First-principles data

compound	symmetry	case	lab value	theory	remark	result
orthorhombic Sc3InO2	Pmmn	point defect In_Sc^× (12-fold site), 24-atom supercell, referenced to the pure elements	-	MACE-MPA-0 (machine-learned potential)	-	ΔE_f 2.53 eV
In4GaAs5	I-4m2	(100) surface, 8.5 Å film	In0.8Ga0.2As (alloy, zinc blende, F-43m): band gap 0.55 eV (film, 77 K, photoluminescence)	DFT (LDA)	-	computed lowest direct bandgap 0.852 eV
1T-TiSe2	-	point defect Sn_Se, on 1 of 18 sublattice sites	-	DFT-HSE06	doubtful: it includes the strain energy of another functional's geometry	substitutional energy 2.67 eV
monoclinic SrYCuSe3 (010)	P2_1/m	film thickness 8.1 Å	-	DFT-r2SCAN	-	electron affinity (EA) 2.99 eV
monoclinic Mo2V2S5Se3	Pm	point defect Vac_V^× (next to 1 S and 5 Se), 24-atom supercell	-	PBEsol+DMFT	-	largest long-lived d-shell local moment in the paramagnetic state 0.258 Bohr magnetons; largest instantaneous d-shell moment m_inst 1.827 Bohr magnetons
tetragonal MoFePt14	P4/mmm	point defect V_Pt^× (site 4 of 5), 32-atom supercell, referenced to the pure elements	-	r²SCAN+rVV10	doubtful: it includes the strain energy of another functional's geometry	ΔE_f 1.46 eV
In2BNP2	P3m1	Ge substituting for B, 1 in 4	-	DFT-PBEsol	-	D(E) averaged from about 0.4 eV below to about 0.4 eV above E_F 0.143 states/eV per atom
tetragonal Ba3ZnN2O	P4/mmm	-	-	SevenNet-0+D3(BJ) (machine-learned potential)	-	mean atomic volume 22.1 Å³/atom
rhombohedral AlBiS2 (11-20)	R-3m	film thickness 8.7 Å	-	DFT-HSE06	doubtful: it includes the strain energy of another functional's geometry	surface energy γ 0.50 J m-2
monoclinic CsAuSe3	C2/c	-	-	DFT-PBEsol	-	computed band gap E_g 0.72 eV
Sn2Ge3S2Se3	Cm	neutral Sn vacancy (next to 2 S and 4 Se), 50-atom cell, from the pure elements	-	N12	doubtful: it includes the strain energy of another functional's geometry	ΔE_f 0.22 eV
AlPSiS	-	point defect S_P^× in a sheet, 48-atom supercell	-	DFT-HSE06	doubtful: the cell's symmetry or starting geometry may have kept it from a lower structure	ionization potential (IP) 4.55 eV